- w-boron nitride, (10-10)-plane biaxial strain: -1%: HSE06@PBE calculated minimum direct energy gap 9.960 eV [experiment: BN (hexagonal layered, P63/mmc): smallest direct gap 6.36 eV (film, 300 K, photocurrent excitation spectroscopy)]
- zinc-blende BP (F-43m): HSE06 calculated minimum direct energy gap 4.370 eV [experiment: BP (F-43m): smallest direct gap 4.25 eV (film, photo- and electroreflectance)]